First-principles data

Sc₂CuLiSe₄ (I4̄2m) by HSE12 (remark: without LO-TO splitting) → ω_max(Γ) 316 cm^-1
SnHf₂GeO₈ (Cmm2) by DFT-PBEsol → enthalpy of formation -2.56 eV atom⁻¹
Zn₃Cd₃SeTe₅ (P3m1) by PET-MAD-S 1.6 (machine-learned potential) (remark: without LO-TO splitting) → ω_max(Γ) 217 cm^-1
TiIr (Cmmm), -1.5% biaxial strain in the (001) plane by optB86b-vdW → computed Eg 0.00 eV [measured: unstrained TiIr (phase not stated): band gap = 0 eV (a metal, no gap)]
NbNaLi₂Se₄ (I4̄2m) by DFT-PBEsol → average volume per atom 22.9 A^3/atom
WNbCN (Pmn2₁) by PBEsol+DMFT → computed Eg 0.00 eV
ScLuS₂O₆ClF (Pm) by SevenNet-0 (machine-learned potential) → highest phonon frequency at q = 0 for the cell used in the calculation 949.4 cm^-1
sodium bismuth sulfide (NaBiS₂) (R3̄m), lattice fixed to that of NaBiSe₂ by DFT (LDA) → computed Eg 1.04 eV [measured: NaBiS2 (alloy, Fm-3m): band gap = 1.4 eV (nanostructure, optical absorption)]
AuC₂N₃ (Cmcm) by GW (G0W0@r2SCAN) → computed Eg 3.44 eV
NiRh₂MgC (P4/mmm) by MACE-MPA-0 (machine-learned potential) → lowest zone-center optical phonon frequency (negative if imaginary) 78.58 cm^-1
ZnMgSiS₄ (Imma) by DFT-HSE06 → computed Eg 1.75 eV
HgMgSi₂As₃P (P1) by DFT-PBEsol (remark: doubtful) → ε(0) 16.1